hexagonal Ta<sub>2</sub>MoN<sub>3</sub> (space group P-6m2, no. 187) by PET-MAD-S 1.6 (machine-learned potential) -> c<sub>44</sub> 129.2 GPa, isotropic Poisson ratio (VRH) 0.244, longitudinal sound velocity v<sub>l</sub> (polycrystalline) 6.117 km/s, v<sub>t</sub> (polycrystal) 3.559 km/s, θ<sub>D</sub>^el 536.0 K
rhombohedral KYS<sub>2</sub> (space group R-3m, no. 166) by PET-OMAD-S (machine-learned potential) -> c<sub>44</sub> 27.23 GPa, isotropic Poisson ratio (VRH) 0.231, longitudinal sound velocity v<sub>l</sub> (polycrystalline) 5.092 km/s, v<sub>t</sub> (polycrystal) 3.012 km/s, θ<sub>D</sub>^el 339.7 K
tetragonal NaAlSi (space group P4/nmm, no. 129), pressure: 4 GPa by PET-OMAD-S (machine-learned potential) -> c<sub>44</sub> 21.89 GPa, isotropic Poisson ratio (VRH) 0.290, longitudinal sound velocity v<sub>l</sub> (polycrystalline) 6.387 km/s, v<sub>t</sub> (polycrystal) 3.474 km/s, θ<sub>D</sub>^el 433.6 K; vs experiment: NaAlSi (tetragonal anti-PbFCl type, P4/nmm) at ambient pressure: Debye temperature 385 K (calorimetric, low-temperature heat capacity)
tetragonal boron arsenate (space group I-4, no. 82), at the lattice parameters of BPO<sub>4</sub> by PET-OMAD-S (machine-learned potential) -> c<sub>44</sub> 63.39 GPa, isotropic Poisson ratio (VRH) 0.245, longitudinal sound velocity v<sub>l</sub> (polycrystalline) 5.837 km/s, v<sub>t</sub> (polycrystal) 3.390 km/s, θ<sub>D</sub>^el 508.1 K
wurtzite indium nitride, uniaxially strained by +0.5% along [0001] by GGA-PBEsol -> c<sub>44</sub> 47.27 GPa, elastic strain energy 0.200 meV atom⁻¹, uniaxial stress (+ tensile, − compressive) 0.866 GPa, isotropic Poisson ratio (VRH) 0.323, longitudinal sound velocity v<sub>l</sub> (polycrystalline) 5.474 km/s, v<sub>t</sub> (polycrystal) 2.801 km/s; vs experiment: InN (P63mc): C44 55 GPa (film, grazing-incidence inelastic x-ray scattering)
tetragonal B<sub>3</sub>N<sub>2</sub>P (space group I-4m2, no. 119) by PET-MAD-S 1.6 (machine-learned potential) -> c<sub>44</sub> 300.6 GPa, isotropic Poisson ratio (VRH) 0.173, Vickers hardness predicted by an empirical model 31.76 GPa, longitudinal sound velocity v<sub>l</sub> (polycrystalline) 12.64 km/s, v<sub>t</sub> (polycrystal) 7.947 km/s, θ<sub>D</sub>^el 1325 K
trigonal BaPb<sub>2</sub>P<sub>2</sub> (space group P-3m1, no. 164) by PET-OMat-S+D3(BJ) (machine-learned potential) -> c<sub>44</sub> 25.28 GPa, isotropic Poisson ratio (VRH) 0.383
rhombohedral NbTiN<sub>2</sub> (space group R3m, no. 160) by PET-MAD-S 1.6 (machine-learned potential) -> c<sub>44</sub> 44.27 GPa, isotropic Poisson ratio (VRH) 0.406, longitudinal sound velocity v<sub>l</sub> (polycrystalline) 6.915 km/s, v<sub>t</sub> (polycrystal) 2.749 km/s, θ<sub>D</sub>^el 399.0 K